Volume, by material and method

CuC4N10H10Br2 (P-1): calculated: r2SCAN+D3(BJ) 10.64 Å³/atom; rVV10 10.84 Å³/atom; HSE06+D3(BJ) 10.77 Å³/atom; r2SCAN+rVV10 10.51 Å³/atom | experiment: 11.06 Å³/atom (295 K, diffraction)
alpha-B6O: calculated: PBE 7.38 Å³/atom; PBEsol 7.289 Å³/atom; HSE06 7.26 Å³/atom; PET-OMat-S (machine-learned potential) 7.387 Å³/atom; r2SCAN+rVV10 7.29 Å³/atom; LDA 7.1 Å³/atom; r2SCAN 7.31 Å³/atom; MS2 7.26 Å³/atom | experiment: 7.34 Å³/atom (diffraction)
NaMnVO4 (Pnma): calculated: r2SCAN+rVV10 12.04 Å³/atom; r2SCAN+U+rVV10 12.2 Å³/atom; PBE+U 13.02 Å³/atom; r2SCAN+U 12.37 Å³/atom | experiment: 12.49 Å³/atom (293 K, diffraction)
C26H10F2N4Se2 (P-1): calculated: r2SCAN+rVV10 11.1 Å³/atom | experiment: 11.88 Å³/atom (295 K, diffraction)
Ni5(SeO3)4Br2 (P-1): calculated: r2SCAN+U 14.71 Å³/atom | experiment: 14.56 Å³/atom (293 K, diffraction)
LiAuSn (P63/mmc): calculated: r2SCAN+rVV10 19.07 Å³/atom; PBE 19.95 Å³/atom; r2SCAN 19.35 Å³/atom; PBEsol 18.92 Å³/atom; WC 19.27 Å³/atom; PET-OMAD-S (machine-learned potential) 18.82 Å³/atom; LDA 18.38 Å³/atom; SevenNet-l3i5 (machine-learned potential) 20.05 Å³/atom | experiment: 19.01 Å³/atom (diffraction)
BeSO4·4H2O (I-4c2): calculated: r2SCAN+rVV10 9.3 Å³/atom | experiment: 9.51 Å³/atom (diffraction)
Yb4OCl6 (P63mc): calculated: r2SCAN 21.99 Å³/atom | experiment: 22.70 Å³/atom (diffraction)
K2PuCl5 (Pnma): calculated: r2SCAN+rVV10 26.77 Å³/atom; r2SCAN+U 27.85 Å³/atom | experiment: 27.54 Å³/atom (diffraction)
HfMn2 (P63/mmc): calculated: MACE-MPA-0 (machine-learned potential) 14.2 Å³/atom; LDA 13.1 Å³/atom; PET-MAD-S 1.6 (machine-learned potential) 13.76 Å³/atom; SevenNet-0 (machine-learned potential) 14.13 Å³/atom; PET-OMat-S (machine-learned potential) 14.02 Å³/atom; r2SCAN 15.84 Å³/atom; PBEsol 13.49 Å³/atom | experiment: 14.79 Å³/atom (diffraction)
Cu[B(OH)4]Cl (P4/n): calculated: r2SCAN+rVV10 9.45 Å³/atom; r2SCAN+U 9.67 Å³/atom; r2SCAN 9.69 Å³/atom | experiment: 9.67 Å³/atom (diffraction)
Al4SiC4 (P63mc): calculated: HSE06 11.15 Å³/atom; r2SCANh 11.14 Å³/atom; vdW-DF-cx 11.3 Å³/atom; r2SCAN 11.2 Å³/atom; PBE 11.4 Å³/atom; LDA 10.82 Å³/atom; PBEsol 11.22 Å³/atom; PBE0 11.14 Å³/atom | experiment: 11.20 Å³/atom (298 K, diffraction)